Experiment gives GaLiSi (F-43m) a volume of 18.83 Å³/atom (diffraction). At the DFT-PBEsol level, GaLiSi (space group F-43m, cubic) shows a volume of 17 Å³/atom.
At the DFT-r2SCAN level, BiAsSe (space group Pnma, orthorhombic) shows a volume of 28 Å³/atom.
According to DFT-HSE06, Cs2K2Mg4SbAs3 (space group I4mm) has a volume of 31 Å³/atom.
According to DFT-r2SCAN, InGa3AsBiSb2 (space group Fmm2, orthorhombic) has a volume of 30 Å³/atom.
At the PET-OMAD-S (machine-learned potential) level, Ga2AlIr2La2 (space group Cm, monoclinic) shows a volume of 20 Å³/atom.
At the DFT-PBEsol level, ScYAsTe (space group R3m, rhombohedral) shows a volume of 24 Å³/atom.
At the DFT-PBEsol level, Cu3Ag2F8 (space group C2/m, monoclinic) shows a volume of 13 Å³/atom.
According to SevenNet-0 (machine-learned potential), Co4Mn (space group I4/m, tetragonal) has a volume of 11 Å³/atom.